{"formula": "alpha-WSnO₄", "xc": "DFT-PBEsol", "mean atomic volume [Å³/atom]": 13.6, "expt.": "volume = 13.65 Å³/atom (diffraction)"}
{"formula": "rhombohedral Hf₃PtS₄Te₄", "sg": "R3m, no. 160", "xc": "DFT-PBEsol", "enthalpy of formation [eV atom⁻¹]": -0.97}
{"formula": "monoclinic Sn₈S₄SeTe₃", "sg": "C2/m, no. 12", "case": "under uniaxial strain of -2% in the [001] direction", "xc": "GAM", "calculated min. direct gap [eV]": 0.376}
{"formula": "monoclinic Ni₄Co₂AuIn₃", "sg": "Pm, no. 6", "case": "ε_biax = +1.5% in the (001) plane", "xc": "DFT-HSE06", "D(E) averaged from about 0.2 eV below to about 0.2 eV above EF [states/eV per atom]": 0.351, "DOS spin polarization near EF [%]": -16.87, "highest spin magnetic moment among all atomic sites [μB]": 2.195}
{"formula": "MnRh4CuGa2", "sg": "P4/mmm", "xc": "PET-OMat-S (machine-learned potential)", "enthalpy of formation [eV atom⁻¹]": -0.45}
{"formula": "monoclinic SnIBr₂", "sg": "C2/m, no. 12", "case": "ε_biax = -3% in the (001) plane", "xc": "r2SCAN+D3(BJ)", "calculated band gap [eV]": 2.25}
{"formula": "tetragonal FePt₂Ni", "sg": "P4/mmm, no. 123", "case": "ε_biax = +1.5% in the (001) plane, all other strains zero", "xc": "LDA (VWN)", "net spin moment [Bohr magnetons per atom]": 1.16}
{"formula": "Sn2PtS3Se3", "sg": "P3m1", "case": "at 4.5 GPa", "xc": "CHGNet 0.3.0+D3(BJ) (machine-learned potential)", "mean atomic volume [Å³/atom]": 20.1}
{"formula": "orthorhombic Pb₂SnS₃", "sg": "Immm, no. 71", "case": "starting from the Immm structure", "xc": "DFT-PBEsol", "mean atomic volume [Å³/atom]": 25.0}
{"formula": "rhombohedral Cd₃Hg₄STe₆", "sg": "R3m, no. 160", "xc": "Stillinger-Weber (force field)", "shear modulus (VRH average) [GPa]": 18.05, "E_Hill [GPa]": 47.75, "C11 [GPa]": 71.03, "C12 [GPa]": 32.74, "C13 [GPa]": 30.67, "C33 [GPa]": 74.59}
{"formula": "anti-rutile Ti₂N", "case": "ε_biax = +2.4% in the (110) plane, all other strains zero", "xc": "DFT-r2SCAN", "mean nearest-neighbour distance [Å]": 2.099, "min. Ti–1NN distance [Å]": 2.083, "maximum first-shell bond length around titanium [Å]": 2.127}
{"formula": "LiNbO3-type ZnTiO₃", "sg": "R3c, no. 161", "xc": "DFT-HSE06", "calculated min. direct gap [eV]": 4.569, "expt.": "ZnTiO3 (R-3): band gap = 3.1 eV"}
{"formula": "TiNb2TaSi4", "sg": "Pmm2", "xc": "PET-OMAD-S (machine-learned potential)", "mean atomic volume [Å³/atom]": 15.4}
{"formula": "cubic Co₄CuSe₈", "sg": "F4̄3m, no. 216", "case": "ε_biax = -0.5% in the (111) plane", "xc": "GAM", "D(E) averaged from about 0.4 eV below to about 0.4 eV above EF [states/eV per atom]": 0.707, "energy relative to the unstrained structure [meV per atom]": 0.233, "⟨σ∥⟩ (tension positive) [GPa]": -0.332}
{"formula": "Al3S4", "sg": "Cmmm", "xc": "DFT-PBEsol", "bulk modulus [GPa]": 77}
{"formula": "CdI2-type NiO₂", "case": "under uniaxial strain of +1.5% in the [0001] direction", "xc": "r2SCAN+D3(BJ)", "effective mass of electrons [m₀]": 0.87}
{"formula": "trigonal HfTaSe₄", "sg": "P3̄m1, no. 164", "case": "ε_biax = +0.5% in the (0001) plane", "xc": "HSE06+D3(BJ)", "calculated band gap [eV]": 0.00}
{"formula": "tetragonal Ru₂AgNiAl₄", "sg": "P4mm, no. 99", "xc": "HSEsol", "mean atomic volume [Å³/atom]": 13.3}
{"formula": "tetragonal Mn₃Fe₄", "sg": "I4/mmm, no. 139", "xc": "DFT-PBEsol", "mean atomic volume [Å³/atom]": 10.7}
{"formula": "BaMgPF", "sg": "P4/nmm", "xc": "DD-PBE0", "calculated band gap [eV]": 2.74}
{"formula": "tetragonal Pd₂PtNi₉", "sg": "P4/mmm, no. 123", "xc": "v2-sregTM", "D(E) averaged from about 0.4 eV below to about 0.4 eV above EF [states/eV per atom]": 1.251, "DOS spin polarization near EF [%]": -67.97, "highest spin magnetic moment among all atomic sites [μB]": 0.777}
{"formula": "Ag2CuIn", "sg": "P3m1", "xc": "PET-MAD-S 1.6 (machine-learned potential)", "bulk modulus [GPa]": 82}
{"formula": "VRu", "sg": "Imma", "xc": "vdW-DF-cx", "remark": "doubtful: it includes the strain energy of another functional's geometry", "enthalpy of formation [eV atom⁻¹]": -0.23}
{"formula": "hexagonal TiVIr₆", "sg": "P6̄m2, no. 187", "case": "at p = 20 GPa", "xc": "r2SCAN+D3(BJ)", "D(E) averaged from about 0.2 eV below to about 0.2 eV above EF [states/eV per atom]": 0.475}
{"formula": "rhombohedral WTi₃S₄Se₄", "sg": "R3m, no. 160", "xc": "DFT-r2SCAN", "mean atomic volume [Å³/atom]": 20.7}
{"formula": "rhombohedral TiTa₂VC₃", "sg": "R3m, no. 160", "xc": "revTPSS", "D(E) averaged from about 0.2 eV below to about 0.2 eV above EF [states/eV per atom]": 0.625}
{"formula": "FeI4", "sg": "I-42m", "xc": "r2SCAN+D3(BJ)", "bulk modulus [GPa]": 12}
{"formula": "monoclinic C₄H₁₂CuN₂O₆", "sg": "C2/c, no. 15", "xc": "AM05+SOC", "net spin moment [Bohr magnetons per atom]": 0.04}
{"formula": "monoclinic Al₃BN₂Sb₂", "sg": "Pm, no. 6", "xc": "HSE06+D3(BJ)", "D(E) averaged from about 0.2 eV below to about 0.2 eV above EF [states/eV per atom]": 0.215}
{"formula": "chalcopyrite ZnSnP₂", "case": "ε_biax = +2% in the (001) plane, all other strains zero", "xc": "DFT-PBEsol", "median ħω of optical transitions [eV]": 3.539, "energy relative to the unstrained structure [meV per atom]": 8.368, "⟨σ∥⟩ (tension positive) [GPa]": 2.978}
{"formula": "Pb3SeTe2", "sg": "I4/mmm", "xc": "PET-OMAD-S (machine-learned potential)", "mean atomic volume [Å³/atom]": 31.9}
{"formula": "stibnite (Sb₂S₃)", "xc": "r2SCAN+D3(BJ)", "maximum first-shell bond length around antimony [Å]": 2.836}